Task: estimate the OFR2 result for O6Sn2Zr (P-31m).
Answer: ΔEf -2.27 eV atom⁻¹

Task: estimate the rVV10 result for Br2CdFTl (P21/m) (-0.5% biaxial strain in the (001) plane).
Answer: V/N 27.1 Å^3/atom

Q: What does GAM give for AlMoTaTi (Cmm2)?
A: The density of states within about 0.4 eV of the Fermi energy is 0.574 states/eV per atom.

Task: estimate the WC result for Ag2CaS2 (I4/mmm).
Answer: theoretical energy gap 0.41 eV

Q: What does PBEsol give for W2NiPt (Pmmm) (on the lattice of W2RuPt)?
A: The electron-phonon resistivity at 300 K is 33.9 uOhm cm.

Q: What does PET-MAD-S 1.6 (machine-learned potential) give for AsB4N2P (P3m1) (remark: without LO-TO splitting)?
A: The highest-frequency Γ mode without LO–TO splitting is 1007 cm-1.

Task: estimate the r2SCAN-L result for AlB5N6 (P3m1) (at 2.5 GPa).
Answer: V/N 6.6 Å^3/atom

Q: What does r2SCAN give for SnHgS2 (P3m1) (+0.5% uniaxial strain along [11-20]) (remark: doubtful: it relaxed to a cell whose proportions differ from the given one's by over 8%)?
A: The strain energy is 0.159 meV atom⁻¹ and the axial stress under uniaxial loading (tensile positive) is 0.366 GPa.

Q: What does r2SCAN give for chalcopyrite MgP2Si?
A: The theoretical energy gap is 1.62 eV.
In experiments on it, the band gap is 2.03 eV (chalcopyrite, 298 K, pseudodirect, E perpendicular to c, photoconductivity).

Task: estimate the r2SCAN result for AgAlSe2 (P42/m).
Answer: V/N 29.9 Å^3/atom
When AgAlSe2 (I-42d) is measured, the volume is 23.83 Å³/atom (diffraction).

Q: What does HSE06 give for PbZnS2 (Pmn21)?
A: The theoretical energy gap is 2.52 eV.

Q: What does revTPSS give for CGaW2 (P63/mmc) (at 3 GPa)?
A: The V/N is 12.8 Å^3/atom.